Computed values

According to LDA, 4H-SnS2 (No. 186) (+1.5% isotropic strain within the (0001) plane) has a calculated band gap of 0.44 eV. In the lab, unstrained SnS2 (4-layer polytype, P63mc) shows a band gap of 2.22 eV (optical absorption).

At the PBEsol level, Zn3HgOTe3 (No. 160) shows a formation energy of -0.32 eV/atom.

At the CHGNet 0.3.0 (machine-learned potential) level, SnMg3S4 (No. 123) (under +3.6% shear between [100] and [001]) (remark: without LO-TO splitting) shows a highest zone-center phonon of 280 cm-1.

According to r2SCAN, Sn3N4 (No. 166) has a calculated band gap of 0.35 eV. Measurements on Sn3N4 (γ, spinel, Fd-3m) find a band gap of 1.55 eV.

According to PBEsol, Hf3Ge3N8 (R-3m) (+1.5% biaxial strain in the (11-20) plane) has a lowest optical phonon at the zone centre (negative if imaginary) of 77.07 cm⁻¹, a mean electronic relative permittivity of 8.872 and a long-wavelength refractive index (mean over directions) of 2.979.

At the MACE-MPA-0 (machine-learned potential) level, Al5CoY (No. 123) shows a shear modulus (Hill average) of 77.96 GPa, a Young's modulus (Hill average) of 187.6 GPa, an elastic constant C11 of 204.3 GPa, an elastic constant C12 of 49.31 GPa, an elastic constant C13 of 59.35 GPa and an elastic constant C33 of 203.2 GPa.

According to HSE06, Mg3BN3 (P63/mmc) (at 8 GPa) has a calculated band gap of 2.69 eV.

At the PBEsol level, AuNbTiMn (No. 99) shows an elastic constant C12 of 140.2 GPa, an elastic constant C13 of 115.1 GPa, an elastic constant C33 of 244.6 GPa, an elastic constant C44 of 76.53 GPa, a largest spin moment on one atom of 2.606 μB and a Poisson's ratio (Hill average) of 0.322.

At the AM05 level, BeCd3Se4 (I-42m) shows a calculated smallest direct gap of 1.074 eV.

According to HSE06, ZnIn2Hf (No. 119) has an elastic constant C13 of 50.57 GPa, an elastic constant C33 of 138.4 GPa, an elastic constant C44 of 47.51 GPa, a Poisson's ratio (Hill average) of 0.266, a longitudinal speed of sound in a polycrystal of 3.982 km/s and a transverse speed of sound in a polycrystal of 2.248 km/s.

According to PBEsol, HfMn2O6 (P-31m) (remark: not the ground state; doubtful) has an electron effective mass of 2.73 m_e.

At the PBEsol level, Mg3Au2Zn (P4/mmm) (remark: without LO-TO splitting) shows a highest zone-center phonon of 280 cm-1.

At the r2SCAN0 level, SnSiGe2 (No. 156) (remark: doubtful) shows a calculated smallest direct gap of 0.830 eV.

At the PBEsol+SOC level, Cd4Mg2SeTe5 (No. 156) shows a calculated smallest direct gap of 0.310 eV.

At the r2SCAN level, InTlNa2Br4 (No. 10) (remark: without LO-TO splitting) shows a highest zone-center phonon of 152 cm-1.

According to LDA (VWN), Zr6C2O (No. 162) has a density of states within about 0.2 eV of the Fermi level of 0.982 states/eV per atom.

According to HSE06, Zn2Pt2Ba (No. 139) (at 2 GPa) (remark: without LO-TO splitting) has a highest zone-center phonon of 172 cm-1.

At the RS-DDH level, rutile SnO2 (No. 136) shows a calculated band gap of 3.21 eV. Measurements on it find a band gap of 3.7 eV (rutile, 0 K).

At the r2SCAN level, Ti7Ge (No. 200) (remark: without LO-TO splitting) shows a highest zone-center phonon of 304 cm-1.

According to LDA, Fe2RuIrSr2Ge4 (No. 21) has a density of states within about 0.4 eV of the Fermi level of 0.798 states/eV per atom, a spin polarisation near the Fermi level of -48.38 % and a largest spin moment on one atom of 1.539 μB.

According to LAK, Al3GaP3As (No. 160) has a calculated smallest direct gap of 2.507 eV.

At the BEEF-vdW level, NaRbBr2 (No. 166) shows an elastic constant C33 of 25.92 GPa, an elastic constant C44 of 10.95 GPa, a Poisson's ratio (Hill average) of 0.272, a longitudinal speed of sound in a polycrystal of 2.866 km/s, a transverse speed of sound in a polycrystal of 1.604 km/s and an elastic Debye temperature of 162.0 K.

According to EAM (force field), WMoNi2 (Pm) has a bulk modulus of 156 GPa.

At the r2SCAN+D3(BJ) level, VSe2 (No. 186) (lattice fixed to that of VS2) shows a density of states within about 0.2 eV of the Fermi level of 0.720 states/eV per atom.

At the r2SCAN+D3(BJ) level, TiHf2S6 (No. 164) shows a formation energy of -1.77 eV/atom.

At the r2SCAN level, Mn2PtGe (P4/mmm) (-1.2% uniaxial strain along [100]) shows a magnetic moment of 1.97 μB/atom.

At the PBEsol level, Al2AgBa (No. 166) (remark: without LO-TO splitting) shows a highest zone-center phonon of 279 cm-1.

According to r2SCAN, Mg4Hg2SeTe5 (No. 156) (ε_[11-20] = -0.8%, uniaxial) has a lattice constant a of 4.560 Å, a lattice constant c of 22.26 Å, a density of 5.065 g/cm³, a mean distance to the nearest neighbour of 2.752 Å, a shortest distance from Te to its first shell of neighbours of 2.780 Å and a longest distance from Te to its first shell of neighbours of 2.843 Å.

According to LDA, A15 SnMo3 ((001) in-plane biaxial strain of -3%, no out-of-plane cell relaxation) has a density of states within about 0.2 eV of the Fermi level of 0.577 states/eV per atom.

At the SevenNet-0+D3(BJ) (machine-learned potential) level, HfLaSbO6 (No. 149) shows a formation energy of -2.87 eV/atom.

According to LDA, LaAgOSe (P4/nmm) (+1% uniaxial strain along [001]) has a calculated band gap of 1.03 eV.

At the HSE03 level, CsLi2BiBr6 (R-3) (-0.5% biaxial strain in the (10-10) plane) shows a calculated smallest direct gap of 4.095 eV.